[PBEsol] AlB2-type HfB2 [P6/mmm]: DOS near E_F (about ±0.2 eV) = 0.098 states/eV per atom, Hill shear modulus = 257.4 GPa, polycrystalline Young's modulus (Hill) = 583.9 GPa, elastic stiffness coefficient c11 = 626.6 GPa, elastic stiffness coefficient c12 = 67.24 GPa, elastic stiffness coefficient c13 = 133.5 GPa [experiment: shear modulus 223 GPa (ceramic), Young's modulus 500 GPa (polycrystal)]
[r2SCAN+rVV10] Ta2NbN3 [P-6m2] (remark: doubtful: it includes the strain energy of another functional's geometry): ΔE_f = -1.40 eV/atom
[LAK] CaMg2As2 [P-3m1], at 4 GPa: mean atomic volume = 22.1 Å3/atom [experiment: CaMg2As2 (P-3m1) at ambient pressure: volume 23.26 Å³/atom (diffraction)]
[PBE] CoCuAg₂ [Fm3̄m]: DOS near E_F (about ±0.2 eV) = 1.321 states/eV per atom, average v_F = 2.485 10⁵ m/s, spin polarization around the Fermi energy = -77.08 %, highest spin moment of any atom = 1.663 μ_B
[HSE06@PBE] InAl2P2As [I-4m2]: calculated band gap E_g = 2.17 eV
[rev-vdW-DF2] ScSe [Fm3̄m], on the lattice of LaSe: calculated band gap E_g = 0.00 eV
[PBEsol] L1₁-ordered PtCu: mean atomic volume = 13.4 Å3/atom
[revPBE] Ag2In [R-3m]: mean atomic volume = 20.8 Å3/atom
[GW (G₀W₀@PBE)] w-BN [P63mc], at 3 GPa: calculated band gap E_g = 6.71 eV [experiment: BN (phase not stated) at ambient pressure: band gap 5.9 eV (298 K)]
[PET-MAD-S 1.6 (machine-learned potential)] zinc-blende ZnSe [F-43m], +0.8% biaxial strain in the (001) plane: energy difference ΔE with respect to the unstrained lattice = 0.797 meV atom⁻¹, mean in-plane stress σ_∥ (positive = tensile) = 0.665 GPa
[PBEsol] hexagonal TiB₂ (remark: doubtful): unscreened plasma energy averaged over polarisation directions = 3.563 eV, ħω_p,ab = 3.650 eV
[PBE] zinc-blende ZnS [F-43m] (remark: without LO-TO splitting): highest Γ-point phonon frequency = 260 cm^-1 [experiment: highest zone-centre phonon 277.5 cm⁻¹ (16 K, Raman scattering)]
[PET-OMAD-S (machine-learned potential)] CdSnSSe [R3m]: mean atomic volume = 23.0 Å3/atom
[PET-OMAD-S (machine-learned potential)] NbAs2 [C2/m]: bulk elastic modulus = 123 GPa
[HSE06] zinc-blende AlP [F4̄3m]: calculated band gap E_g = 2.31 eV [experiment: band gap 2.42 eV (cubic)]
[PBEsol] RuAl₂ [P4/mmm]: mean atomic volume = 16.5 Å3/atom